{"formula": "rhombohedral SnGeBi2Se5", "sg": "R3m", "xc": "r2SCAN+rVV10", "remark": "without LO-TO splitting", "highest optical phonon frequency at Γ [cm^-1]": 201}
{"formula": "La3Y3Bi3Te2Se", "sg": "Cm", "case": "at 1 GPa", "xc": "PET-MAD-S 1.6 (machine-learned potential)", "remark": "without LO-TO splitting", "highest optical phonon frequency at Γ [cm^-1]": 151}
{"formula": "rhombohedral Pb3CdS2Se2", "sg": "R3m", "case": "-1.5% uniaxial strain parallel to [11-20]", "xc": "r²SCAN", "remark": "without LO-TO splitting", "highest optical phonon frequency at Γ [cm^-1]": 236}
{"formula": "hexagonal tungsten silicide", "sg": "P6_222", "case": "+1.6% strain along the [11-20] axis, no transverse cell relaxation", "xc": "PBEsol", "remark": "without LO-TO splitting", "highest optical phonon frequency at Γ [cm^-1]": 415, "lab value": "WSi2 (I4/mmm): highest zone-centre phonon = 450 cm⁻¹ (film, Raman scattering)"}
{"formula": "orthorhombic Cd3Zn2STe4", "sg": "Imm2", "xc": "Stillinger-Weber (force field)", "remark": "without LO-TO splitting", "highest optical phonon frequency at Γ [cm^-1]": 360}
{"formula": "hexagonal CaZnPb", "sg": "P6_3mc", "case": "under 0.5 GPa pressure", "xc": "SevenNet-l3i5 (machine-learned potential)", "remark": "without LO-TO splitting", "highest optical phonon frequency at Γ [cm^-1]": 165}
{"formula": "beta-NiMn", "case": "+3% uniaxial strain parallel to [111]", "xc": "HSE06", "remark": "without LO-TO splitting", "highest optical phonon frequency at Γ [cm^-1]": 258}
{"formula": "Ti3AlC", "sg": "Pm-3m", "case": "+2.25% uniaxial strain along [110]", "xc": "SevenNet-l3i5 (machine-learned potential)", "remark": "without LO-TO splitting", "highest optical phonon frequency at Γ [cm^-1]": 604}
{"formula": "rhombohedral CdHgSTe", "sg": "R3m", "case": "-3.6% biaxial strain parallel to (10-10), zero out-of-plane strain", "xc": "r²SCAN", "remark": "without LO-TO splitting", "highest optical phonon frequency at Γ [cm^-1]": 303}
{"formula": "tetragonal LuSbTe", "sg": "I4/mmm", "xc": "rev-vdW-DF2", "remark": "without LO-TO splitting", "highest optical phonon frequency at Γ [cm^-1]": 133}
{"formula": "WC-type zirconium monotelluride", "xc": "CHGNet 0.3.0 (machine-learned potential)", "remark": "doubtful: it relaxed to a cell whose proportions differ from the given one's by over 8%; without LO-TO splitting", "highest optical phonon frequency at Γ [cm^-1]": 153}
{"formula": "tetragonal Co2Pt8ZnCd", "sg": "I4/mmm", "xc": "PBEsol", "remark": "without LO-TO splitting", "highest optical phonon frequency at Γ [cm^-1]": 250}
{"formula": "monoclinic Ag2Al5", "sg": "C2/m", "xc": "EAM (force field)", "remark": "without LO-TO splitting", "highest optical phonon frequency at Γ [cm^-1]": 259}
{"formula": "orthorhombic Cu2ZnSiSe2Te2", "sg": "Fmm2", "xc": "r²SCAN", "remark": "without LO-TO splitting", "highest optical phonon frequency at Γ [cm^-1]": 371}
{"formula": "tetragonal Sb3O4Br", "sg": "P4/mmm", "xc": "PBEsol", "remark": "without LO-TO splitting", "highest optical phonon frequency at Γ [cm^-1]": 505}
{"formula": "orthorhombic LaAuSe2", "sg": "Pnnm", "case": "-4.5% biaxial strain parallel to (010), zero out-of-plane strain", "xc": "PET-OMat-S+D3(BJ) (machine-learned potential)", "remark": "without LO-TO splitting", "highest optical phonon frequency at Γ [cm^-1]": 225}
{"formula": "PbO", "sg": "P63/mmc", "xc": "PBEsol", "remark": "without LO-TO splitting", "highest optical phonon frequency at Γ [cm^-1]": 369}
{"formula": "polar orthorhombic zirconium(IV) oxide", "xc": "PBEsol", "remark": "without LO-TO splitting", "highest optical phonon frequency at Γ [cm^-1]": 711, "lab value": "ZrO2 (monoclinic, P21/c): highest zone-centre phonon = 757 cm⁻¹ (highest Raman-active mode, Raman spectroscopy)"}
{"formula": "cubic La7In", "sg": "Fm-3m", "case": "+3% uniaxial strain parallel to [110]", "xc": "r²SCAN", "remark": "without LO-TO splitting", "highest optical phonon frequency at Γ [cm^-1]": 89}
{"formula": "tetragonal FrTl2NbS4", "sg": "I-42m", "case": "-0.8% uniaxial strain parallel to [110]", "xc": "PBEsol", "remark": "without LO-TO splitting", "highest optical phonon frequency at Γ [cm^-1]": 420}
{"formula": "orthorhombic Ga6AlAsSb6", "sg": "Imm2", "case": "-1% uniaxial strain parallel to [100]", "xc": "PBEsol", "remark": "without LO-TO splitting", "highest optical phonon frequency at Γ [cm^-1]": 324}
{"formula": "Cs2AuAs", "sg": "Cmcm", "case": "at 4 GPa", "xc": "PBEsol", "remark": "without LO-TO splitting", "highest optical phonon frequency at Γ [cm^-1]": 229}
{"formula": "Au2BrI", "sg": "P-421m", "case": "+1% uniaxial strain along [110], other dimensions held", "xc": "HSE06+D3(BJ)", "remark": "without LO-TO splitting", "highest optical phonon frequency at Γ [cm^-1]": 239}
{"formula": "monoclinic Cu2CdSiSeTe3", "sg": "Cm", "case": "-1% uniaxial strain parallel to [100]", "xc": "HSE06", "remark": "without LO-TO splitting", "highest optical phonon frequency at Γ [cm^-1]": 388}